First-principles data

| Compound | Symmetry | System | observed | Functional | Remark | Result |
|---|---|---|---|---|---|---|
| cubic perovskite CsMgF3 | - | - | - | HSE03 | - | calculated E_g (direct) 8.760 eV |
| Na2FeO4 | Cmcm | -1.6% biaxial strain in the (001) plane | - | PBE | - | net magnetization 0.29 μ_B/atom |
| ordered Sn0.75Ge0.25O2 | C2/m | +3% (001) biaxial strain | - | r2SCAN | - | orientationally averaged effective hole mass (harmonic average) 1.737 m0 |
| ZnSiSb2 | R3m | - | - | PET-OMAD-S (machine-learned potential) | - | C44 20.82 GPa |
| VWSe2Te2 | P3m1 | - | - | PBE+D3(BJ) | - | calculated density 8.294 g/cm³; nearest-neighbor distance averaged over all atoms 2.573 Å; lattice constant a 3.396 Å; lattice parameter c 12.98 Å; mean bond length between the V site and its 6 nearest neighbours 2.580 Å |
| ordered In0.5Ga0.5Te | - | nanosheet | - | r²SCAN+D4 | doubtful | electron affinity χ 3.90 eV |
| InBNAs | P3m1 | - | - | LDA | - | ΔH_f -0.21 eV per atom |
| La3YN | Pm-3m | - | - | PBEsol | - | ΔH_f -0.55 eV per atom |
| ZnVF5 | C2/c | - | - | PBE+U | - | lattice constant a 8.685 Å; unit cell dimension b 6.253 Å; lattice parameter c 7.670 Å; lattice angle β of the conventional cell 116.8 degrees |
| TiSi2 | I4/mmm | keeping the TiAl2 lattice | unstrained TiSi2 (Fddd): plasma energy 4.2 eV (Drude fit to optical constants), plasma energy 4.2 eV (optical) | PBEsol | - | density of electronic states g(E) within roughly 0.2 eV on either side of the Fermi level 1.086 states/eV per atom; average v_F 3.327 10⁵ m/s; direction-averaged ω_p 5.212 eV; intraband plasma frequency ω_p (E ∥ ab) 5.315 eV; ħω_p,c 5.001 eV; directionally averaged resistivity–mean free path product 7.824 10⁻¹⁶ Ω m² |
| Sn2Ge3SiN8 | C2/m | - | - | r2SCAN | doubtful: it includes the strain energy of another functional's geometry | ΔH_f -0.12 eV per atom |
| MnB2 | P6/mmm | -2.4% (11-20) biaxial strain | unstrained MnB2 (P6/mmm): ordered moment 2.6 μB (for Mn, 77 K) | PBE | not the ground state | density of electronic states g(E) within roughly 0.2 eV on either side of the Fermi level 0.304 states/eV per atom; average v_F 5.046 10⁵ m/s; spin polarisation near the Fermi level -0.39 %; highest spin moment of any atom 1.612 μ_B; energy relative to the unstrained structure 15.55 meV atom⁻¹; mean in-plane normal stress in the tension-positive convention -14.69 GPa |
| ZrSi3C2Ge2 | P3m1 | - | - | rVV10 | - | ΔH_f 0.16 eV per atom |
| rock salt HoAs | - | - | - | MACE-MPA-0 (machine-learned potential) | without LO-TO splitting | highest-frequency Γ mode without LO–TO splitting 156 1/cm |
| PtNi3Si4 | Pm | (100) in-plane biaxial strain of -1.5%, no out-of-plane cell relaxation | - | PBE | - | density of electronic states g(E) within roughly 0.2 eV on either side of the Fermi level 0.287 states/eV per atom; energy relative to the unstrained structure 7.443 meV atom⁻¹; mean in-plane normal stress in the tension-positive convention -6.232 GPa |
| PbBr2 | - | nanosheet | - | r2SCAN | - | nearest-neighbor distance averaged over all atoms 3.055 Å; thickness between the outermost atoms 3.332 Å; lattice constant a 4.435 Å; mean bond length between the Br site and its 3 nearest neighbours 3.055 Å |
| Ba2ZrTiO6 | P4/mmm | (110) in-plane biaxial strain of +3%, no out-of-plane cell relaxation | - | PBE | - | orientationally averaged effective hole mass (harmonic average) 1.367 m0; energy relative to the unstrained structure 25.84 meV atom⁻¹; mean in-plane normal stress in the tension-positive convention 9.368 GPa |
| Cr4OS3Br4 | Pmm2 | - | - | LDA | - | ΔH_f -1.04 eV per atom |
| TiSn4S8Se2 | P3m1 | - | - | PET-MAD-S 1.6+D3(BJ) (machine-learned potential) | - | ΔH_f -0.74 eV per atom |
| 3C-SiC | F-43m | -1.2% strain applied along the [001] axis | - | Tersoff (force field) | - | energy relative to the unstrained structure 1.673 meV atom⁻¹; axial stress under uniaxial loading (tensile positive) -4.533 GPa |
| Mg5In | P-62m | -1.5% strain applied along the [0001] axis | - | PBE | - | energy relative to the unstrained structure 0.480 meV atom⁻¹; axial stress under uniaxial loading (tensile positive) -0.668 GPa |
| ordered PbS0.5Se0.5 | - | nanosheet, in-plane strain: +0.5%, biaxial | - | r2SCAN | doubtful | electron affinity χ 2.74 eV |
| zinc blende BeO | - | - | BeO (wurtzite, P63mc): band gap 10.6 eV | HSE06@PBE | - | calculated bandgap energy 8.72 eV |
| ordered TiSi0.625Ge0.375 | Pm | -1% (001) biaxial strain | - | MACE-MPA-0 (machine-learned potential) | - | energy relative to the unstrained structure 0.836 meV atom⁻¹; mean in-plane normal stress in the tension-positive convention -0.942 GPa |